{"formula": "delafossite CuFeO₂", "sg": "R-3m, No. 166", "xc": "r²SCAN+rVV10", "volume [Å³ per atom]": 11.2, "measured": "volume = 11.41 Å³/atom (diffraction)"}
{"formula": "C15 TaV₂", "sg": "Fd-3m, No. 227", "xc": "r²SCAN+D3", "volume [Å³ per atom]": 14.7, "measured": "volume = 15.29 Å³/atom (diffraction)"}
{"formula": "MgB₄", "sg": "Pnma, No. 62", "xc": "PET-MAD (a learned potential that was trained on r²SCAN), at its own relaxed structure and not DFT's", "volume [Å³ per atom]": 9.0, "measured": "volume = 9.04 Å³/atom (diffraction)"}
{"formula": "CdI2-type VCl2", "sg": "P-3m1", "xc": "SCAN", "volume [Å³ per atom]": 22.1}
{"formula": "Sr₂SnS₃F₂", "sg": "Pnma, No. 62", "xc": "rev-vdW-DF2", "volume [Å³ per atom]": 20.8, "measured": "volume = 20.79 Å³/atom (diffraction)"}
{"formula": "Na6Si3OS8", "sg": "P21/c", "xc": "r²SCANh", "volume [Å³ per atom]": 21.8}
{"formula": "sulvanite Cu3NbSe4", "sg": "P-43m", "xc": "PBEsol", "volume [Å³ per atom]": 21.8}
{"formula": "VCo3", "sg": "P63/mmc", "xc": "HSE06", "volume [Å³ per atom]": 12.7, "measured": "VCo3 (P6/mmm): volume = 11.21 Å³/atom (diffraction)"}